Calculated properties

PET-OMAD-S (machine-learned potential) gives Al5InN6 (space group P31m) a cell volume per atom of 11.2 A^3/atom. PBEsol gives the (111) surface of Pd (space group Fm-3m) (17.9 Å film) a mean nearest-neighbor separation of 2.741 Å, an extent of the slab's atomic coordinates along the surface normal of 15.68 Å and a shortest interatomic contact of 2.739 Å. PBE gives an As_Si center in trichromium silicide (space group Pm3̄n) (25% As) a unit cell dimension a of 4.530 Å, an avg. dopant–NN distance (12 neighbors) of 2.555 Å and a volumetric strain based on volume per atom of 1.229 %. HSE06@PBE gives BiIn₂GaO₆ (space group R3) a theoretical widest band gap in the vicinity of the Fermi level of 3.080 eV and a theoretical highest occupied to lowest unoccupied eigenvalue gap of 3.080 eV. PBE gives Ge₂HfSi₃N₈ (space group Pm) (remark: doubtful: it includes the strain energy of another functional's geometry) a formation enthalpy of -0.68 eV/atom. HSE06@PBE predicts that BSbO₄ (space group I4₁/amd) has a theoretical minimum direct band gap of 3.594 eV. HSEsol gives the (010) surface of TaVO5 (space group P21/m) (3.7 Å film) an ionization energy of 8.01 eV. SevenNet-0 (machine-learned potential) gives Ca6SnGeO2 (space group Fm-3m) a formation enthalpy of -1.63 eV/atom. HSE06@PBE gives the (110) chalcopyrite silver indium telluride surface (6.8 Å film) an ionization energy of 5.73 eV. PBEsol+D3(BJ) predicts that the (110) cubic barium chloride surface (space group Fm3̄m) (15.5 Å film) has a surface energy of 0.48 J/m². PBE predicts that the (100) LaRu₂As₂ surface (space group I4/mmm) (4.2 Å film) has a theoretical band gap of 0.00 eV. As measured, bulk LaRu2As2 (I4/mmm) has a band gap of 0 eV (a metal, no gap). r2SCAN gives As substituting for Si (site 1 of 4) in W3MoSi8 (space group P2/m) (12.5% As) a unit cell dimension a of 4.551 Å, a b of 4.567 Å, a lattice constant c of 7.912 Å, an avg. dopant–NN distance (10 neighbors) of 2.658 Å and a volumetric strain based on volume per atom of 2.117 %.